DFT results

| Crystal | Symmetry | Case | expt. | Method | Remark | Result |
|---|---|---|---|---|---|---|
| Rh3Ru | Pm-3m, no. 221 | using the Rh3Co cell parameters | - | OFR2 | - | computed band-gap energy 0.00 eV |
| Cd4SeTe3 | Pm, no. 6 | -0.5% (001) biaxial strain | - | bond-order (force field) | without LO-TO splitting | highest-frequency Γ mode without LO–TO splitting 210 cm^-1 |
| Mg2AlGa3O8 | Cm | - | - | HSE06+BSE | - | n_BSE(589 nm) 1.953 |
| BaZrAsPO8 | Cm, no. 8 | - | - | MACE-MPA-0 (machine-learned potential) | - | formation energy -2.67 eV/atom |
| TiPt3In2 | P4/mmm, no. 123 | using the TiRh3In2 cell parameters | - | AM05 | - | average DOS within approximately ±0.2 eV of the Fermi level 0.578 states/eV per atom |
| Cu2CdSiS2Se2 | Fmm2, no. 42 | - | - | PBEsol+D3 | - | volume per atom 20.1 Å³ per atom |
| Y6Al2C | Fm-3m, no. 225 | - | - | LDA | doubtful: the average over energy may be far from the value at the Fermi level itself, and can even change the other way | average DOS within approximately ±0.2 eV of the Fermi level 0.676 states/eV per atom |
| CaO2 (calcium peroxide) | Cmcm, no. 63 | - | - | PBEsol+D3 | - | volume per atom 13.5 Å³ per atom |
| Au2In2SnSb | R3m, no. 160 | - | - | SevenNet-l3i5 (machine-learned potential) | - | volume per atom 25.8 Å³ per atom |
| RbLiO | F-43m, no. 216 | - | RbLiO (Pnma): volume 17.11 Å³/atom (diffraction) | r2SCAN | - | volume per atom 18.9 Å³ per atom |
| IrPdHf2 | Fm-3m, no. 225 | - | - | r2SCAN | - | density ρ 15.37 g/cm^3; mean nearest-neighbour (NN) spacing 2.844 Å; a 6.567 Å; mean distance d_avg of the 8 nearest atoms from the Hf site 2.844 Å |
| SiTe2 (silicon ditelluride) | I-42d, no. 122 | -0.8% uniaxial strain parallel to [001] | - | r²SCANh | - | computed band-gap energy 1.83 eV |
| NiCu3Al2 | Cmmm, no. 65 | - | - | r2SCAN | - | volume per atom 12.1 Å³ per atom |
| TiZrBi | I4/mmm, no. 139 | - | - | PBEsol | - | bulk modulus B 95 GPa |
| Ru2AgGa4 | I4/mmm, no. 139 | - | - | PBEsol+DMFT | - | largest long-lived d-shell local moment in the paramagnetic state 0.095 μB; largest instantaneous d-electron local moment 1.456 μB; effective mass enhancement 1.109 |
| ScClBr2 | C2/m, no. 12 | - | - | r²SCAN+D3(BJ) | doubtful | electron band mass 1.64 m₀ |
| Fe8Ga2AlZn | P-1 | - | - | HSE06 | - | formation energy -0.11 eV/atom |
| FeGaSi | F-43m, no. 216 | - | - | r2SCAN | doubtful: a missing or small moment may come from starting with too little spin, or none; without LO-TO splitting | highest-frequency Γ mode without LO–TO splitting 287 cm^-1 |
| MgCdZn2S4 | Amm2, no. 38 | - | - | LDA | - | electron band mass 0.17 m₀ |
| Ge3Sc2SeTe5 | R3m, no. 160 | - | - | r²SCAN+rVV10 | without LO-TO splitting | highest-frequency Γ mode without LO–TO splitting 260 cm^-1 |
| Sc6AlN7 | Immm | - | - | HISS | without LO-TO splitting | highest-frequency Γ mode without LO–TO splitting 766 cm^-1 |
| Hf4CN2 | I4/mmm, no. 139 | - | - | PET-OMat-S (machine-learned potential) | - | formation energy -1.37 eV/atom |
| Mo5NbRh2 | P-4m2, no. 115 | - | - | r2SCAN | - | density ρ 10.42 g/cm^3; mean nearest-neighbour (NN) spacing 2.554 Å; a 4.978 Å; c-axis length 5.008 Å; mean distance d_avg of the 14 nearest atoms from the Mo site 2.899 Å |
| PdZnSb2 | P-3m1, no. 164 | - | - | HSE06 | - | volume per atom 21.6 Å³ per atom |